DFT-PBEsol predicts that a (010) slab of CoAg2Cu in #12 (slab thickness = 8.0 Å) has a density of states within about 0.2 eV of the Fermi level of 0.830 states/eV per atom, a spin polarisation near the Fermi level of -60.86 % and a largest spin moment on one atom of 1.731 μB.
DFT (r2SCAN) gives a (001) slab of α-cristobalite SiO2 (slab thickness = 5.3 Å) a surface energy of 2.23 J/m². Measurements on SiO2 (phase not stated) find a mean surface energy of 0.307 J/m² (silica).
DFT (r2SCAN) gives a Cd dopant on an In site (CdIn) in In2GaAl3As6 in #12 (1 of 6 replaced) a density of states within about 0.4 eV of the Fermi level of 0.343 states/eV per atom.
MACE-MPA-0 (machine-learned potential) gives TiRuO4 in #113 a bulk modulus of 210 GPa.
DFT-PBEsol predicts that the neutral H interstitial (H_i) in fcc In (27-atom cell, μi = μi(pure element)) (remark: doubtful: it includes the strain energy of another functional's geometry) has a formation energy of 0.51 eV.
DFT-PBE gives BaSe2 in #15 (remark: doubtful) a static dielectric constant of 13.8.
DFT-PBEsol predicts that a (100) slab of ZrSiSe in #129 (slab thickness = 5.4 Å) has a work function of 4.48 eV.
DFT (r2SCAN) predicts that Sc4As3P in #221 has a density of 4.483 g/cm³, a mean distance to the nearest neighbour of 2.722 Å, a lattice constant a of 5.444 Å, a mean distance from As to its 6 nearest neighbours of 2.722 Å and a mean distance from P to its 6 nearest neighbours of 2.722 Å.
DFT-PBEsol predicts that a neutral vacant In site (VIn) in Ag4In in #187 (In-rich case, periodic cell with 40 atoms) has a formation energy of -0.07 eV.
DFT-PBEsol gives a neutral C interstitial in BaAl2 in Fd-3m (24-atom cell, Al-rich) (remark: doubtful) a formation energy of 1.15 eV.
PBE0@PBE predicts that a (11-20) slab of hexagonal La2O2S (slab thickness = 6.1 Å) has an electron affinity of 1.00 eV.
DFT (r2SCAN) predicts that HfTiO4 in #18 has a lattice constant a of 4.699 Å, a lattice constant b of 5.081 Å, a lattice constant c of 5.624 Å, a density of 7.181 g/cm³, a mean distance to the nearest neighbour of 1.956 Å and a shortest distance between two atoms of 1.902 Å. In the lab, HfTiO4 (Pbcn) shows a density of 7.21 g/cm³.
PET-MAD-S 1.6+D3(BJ) (machine-learned potential) predicts that InAl4GaN6 in #1 has a bulk modulus of 194 GPa.
DFT-PBEsol predicts that a free-standing 2D crystal of MnPS3 has an electron affinity of 5.09 eV.
DFT-PBEsol predicts that Ga4TeS3Se2 in #1 has a density of 4.579 g/cm³, a mean distance to the nearest neighbour of 2.375 Å, a lattice constant a of 6.579 Å, a lattice constant b of 6.671 Å, a lattice constant c of 7.269 Å and a mean distance from S to its 3 nearest neighbours of 2.365 Å.
DFT-PBEsol gives a Pt dopant on an Ir site (PtIr) (site 1 of 5) in Ru2Ir5Co5 in #156 (dopant: Pt, 6.67%) a lattice constant a of 2.657 Å, a lattice constant c of 24.81 Å, a mean distance from the doped site to its 12 nearest neighbours of 2.628 Å and a change in volume per atom of 0.376 %.
GLLB-SC gives a (11-20) slab of WZ AlAs (slab thickness = 12.0 Å) a calculated band gap of 2.84 eV. As measured, bulk AlAs (F-43m) has a band gap of 2.23 eV (4 K).
DFT-PBEsol predicts that the (001) surface of γ-SnF2 in P41212 (8.2 Å film) has a calculated smallest direct gap of 4.185 eV.
EAM (force field) predicts that a (10-10) slab of NiAu in #166 (slab thickness = 5.7 Å) has a surface energy of 1.33 J/m².
DFT (LDA) predicts that a sheet of BiSbSeTe2 in R3m (1 layer) (remark: doubtful) has an ionization energy of 5.28 eV.
DFT (r2SCAN) predicts that a (10-11) slab of BeF2 in #180 (slab thickness = 13.3 Å) has a surface energy of 0.70 J/m².
GFN1-xTB (tight binding) predicts that a B dopant on a C site (BC) in Si3C in #160 (dopant: B, 11.1%) (remark: doubtful: it relaxed to a cell whose proportions differ from the given one's by over 8%) has a density of states within about 0.4 eV of the Fermi level of 0.129 states/eV per atom.
DFT (LDA) predicts that the (110) surface of NiCuAl2 in P4/mmm (6.2 Å film) has a surface energy of 1.77 J/m².
DFT-PBE gives Mg2CdZnO4 in #156 an elastic constant C13 of 84.30 GPa, an elastic constant C33 of 171.3 GPa, an elastic constant C44 of 29.57 GPa, a Poisson's ratio (Hill average) of 0.359, a longitudinal speed of sound in a polycrystal of 5.876 km/s and a transverse speed of sound in a polycrystal of 2.756 km/s.